First-principles data

a hexagonal ordered Cd0.5Zn0.5(11-20) slab [P-6m2] (10.2-Å-thick slab) was studied in r²SCAN, where its DOS near E_F (about ±0.2 eV) equals 0.305 states/eV per atom.
a CuPt-ordered InP0.5As0.5(11-20) slab (4.2-Å-thick slab) was studied in HSE06, where its EA equals 3.31 eV.
Neutral V(Ge) in trigonal niobium digermanide [P3212] (supercell size: 27 atoms) was studied in MS2, where its DOS near E_F (about ±0.4 eV) equals 0.375 states/eV per atom.
HfTi2Si3C6 [Cm] was studied in PET-MAD-S 1.6+D3(BJ) (machine-learned potential), where its ΔE_f equals -0.20 eV atom⁻¹.
A neutral C vacancy (next to 3 Ga and 1 V) in GaVC2 [R3m] (28-atom cell) was studied in GGA-PBE (remark: doubtful: the moment doesn't fit the electron count, so bands are partly filled on this k-mesh), where its total magnetization of the cell equals 1.556 μ_B and its maximum local spin moment equals 0.963 μ_B.
Within r²SCAN, the (010) surface of Cd2HgSTe2 [Imm2] (4.5 Å film) is found to have a mean nearest-neighbour distance of 2.632 angstrom, a slab thickness between the outermost nuclei of 3.542 angstrom and a minimum distance between any two atoms of 2.475 angstrom.
rhombohedral InSbTe3 [R3m] was studied in PBE+D3(BJ) (remark: doubtful), where its DOS near E_F (about ±0.2 eV) equals 0.156 states/eV per atom.
an orthorhombic Ba3P4(010) slab [Fdd2] (9.2-Å-thick slab) was studied in PBE+D4 (remark: doubtful: it includes the strain energy of another functional's geometry), where its surface energy γ equals 0.57 J m⁻².
Neutral As(B) in tetragonal In2BP2As [I-4m2] (supercell size: 30 atoms) was studied in LDA (remark: doubtful), where its DOS near E_F (about ±0.4 eV) equals 0.221 states/eV per atom.
Within PBE0@PBE, a monoclinic ordered Si0.5Ge0.5(010) slab [Cm] (5.9-Å-thick slab passivated with hydrogen) is found to have a calculated minimum vertical band gap of 2.791 eV.
A 2D sheet of monoclinic ordered SnS0.5Se1.5 [Pc] (number of layers: 2) was studied in TPSS (remark: doubtful), where its electron effective mass equals 0.32 m_0.
a L10 CuNi(110) slab (15.7-Å-thick slab) was studied in rev-vdW-DF2, where its work function Φ equals 5.16 eV.
Experimentally, MnCoP (Pnma) has a volume of 11.68 Å³/atom (diffraction). Within GGA-PBEsol, orthorhombic MnCoP [Pnma] is found to have a mean atomic volume of 10.8 Å^3/atom.
Within PBE+D3(BJ), monoclinic BiSbSe2Te [P2/m] is found to have a mean atomic volume of 29.0 Å^3/atom.
hexagonal ordered Na1.5Li1.5Bi [P-6m2] was studied in MACE-MPA-0 (machine-learned potential), where its ΔE_f equals -0.39 eV atom⁻¹.
La2HfZrO7 [Imma] was studied in GGA-PBE, where its ΔE_f equals -3.51 eV atom⁻¹.
A 2D sheet of monoclinic ordered GaSe0.25S0.75 [Cm] (number of layers: 2) was studied in PBE+D3(BJ), where its cleavage energy E_cl equals 0.30 J m⁻².
Within GGA-PBE, a tetragonal WCu(110) slab [P4/mmm] (7.5-Å-thick slab) is found to have a DOS near E_F (about ±0.2 eV) of 0.786 states/eV per atom.
Within GGA-PBEsol, neutral Si(W) (site 2 of 2) in trigonal WSiC2 [P3m1] ((0001) biaxial strain ε = -0.5% (indexed on the ordered crystal's axes), 32 atoms per cell) is found to have a DOS near E_F (about ±0.4 eV) of 0.283 states/eV per atom.
Ge2STe [Cm] was studied in SevenNet-l3i5 (machine-learned potential), where its ΔE_f equals -0.15 eV atom⁻¹.
Within LDA, a trigonal ordered Sc0.5Al0.5N(11-20) slab [P3m1] (10.0-Å-thick slab) is found to have an ionization potential (IP) of 4.40 eV.
Within rev-vdW-DF2, Mo2SeTe3 [Pmn21] is found to have a ΔE_f of -0.32 eV atom⁻¹.
Within r²SCAN, monoclinic PbZrSe2S [Cm] (remark: doubtful: the average over energy may be far from the value at the Fermi level itself, and can even change the other way) is found to have a DOS near E_F (about ±0.4 eV) of 0.197 states/eV per atom.
Experiment gives AlAs (zincblende, F-43m) an electron affinity of 3.51 eV (298 K). a zinc-blende aluminium arsenide(110) slab [F-43m] (4.1-Å-thick slab) was studied in LDA, where its EA equals 3.96 eV.